At the EAM (force field) level, WMo2 (Fmmm, #69) (uniaxial strain ε = +2% along [001]) shows a volume per atom of 16 Å³/atom.
At the DFT (LDA) level, tetragonal SrTiO3 (I4/mcm) (-2% biaxial strain in the (001) plane) shows a volume per atom of 11 Å³/atom. When unstrained SrTiO3 (I4/mcm) is measured, the volume is 11.84 Å³/atom (diffraction).
At the DFT-PBEsol level, SnS2 (Fd-3m) shows a volume per atom of 23 Å³/atom.
At the GFN1-xTB (tight binding) level, ordered Si0.125Ge0.875 (Amm2, #38) shows a volume per atom of 24 Å³/atom.